First-principles data

MACE-MPA-0+D3(BJ) (machine-learned potential) predicts that marcasite-type ruthenium diphosphide (+1% uniaxial strain parallel to [100]) (remark: without LO-TO splitting) has a highest zone-center phonon of 439 cm⁻¹.

DFT-LDA gives Ruddlesden-Popper Ba2ZrS4 ((001)-plane biaxial strain: +1%) (remark: without LO-TO splitting) a highest zone-center phonon of 368 cm⁻¹.

PET-OMAD-S (machine-learned potential) gives diamond cubic elemental tin (+1.6% strain along the [001] axis, no transverse cell relaxation) (remark: without LO-TO splitting) a highest zone-center phonon of 180 cm⁻¹. Experiment gives Sn (diamond cubic (alpha-Sn), Fd-3m) a highest zone-centre phonon of 198 cm⁻¹ (film, 300 K, Raman spectroscopy).

PET-OMAD-S (machine-learned potential) gives Pt3Cd3In2 (Pmm2) (remark: without LO-TO splitting) a highest zone-center phonon of 183 cm⁻¹.

PET-OMat-S (machine-learned potential) gives α-gallia ((0001)-plane biaxial strain: +1%) (remark: without LO-TO splitting) a highest zone-center phonon of 630 cm⁻¹. Measurements on Ga2O3 (corundum, R-3c) find a highest zone-centre phonon of 686.7 cm⁻¹ (film, Raman scattering).

SevenNet-l3i5 (machine-learned potential) gives Ge2Sc2STe4 (#8) (remark: without LO-TO splitting) a highest zone-center phonon of 256 cm⁻¹.

PET-OMAD-S (machine-learned potential) predicts that TiMo (Cmmm) (+1.12% shear strain between [100] and [010]) (remark: without LO-TO splitting) has a highest zone-center phonon of 236 cm⁻¹.

PET-OMat-S (machine-learned potential) predicts that HfV3Si3Ge (#6) (remark: without LO-TO splitting) has a highest zone-center phonon of 461 cm⁻¹.

PET-OMAD-S (machine-learned potential) predicts that PtCdAl2 (#164) (remark: without LO-TO splitting) has a highest zone-center phonon of 331 cm⁻¹.

MACE-MPA-0 (machine-learned potential) gives ZrNbN2 (#187) ((0001)-plane biaxial strain: +1%) (remark: without LO-TO splitting) a highest zone-center phonon of 624 cm⁻¹.

PET-OMAD-S (machine-learned potential) predicts that Mo3NbN4 (#65) (remark: without LO-TO splitting) has a highest zone-center phonon of 574 cm⁻¹.

MACE-MPA-0 (machine-learned potential) gives TiCo2Al3 (P-3m1) (remark: without LO-TO splitting) a highest zone-center phonon of 312 cm⁻¹.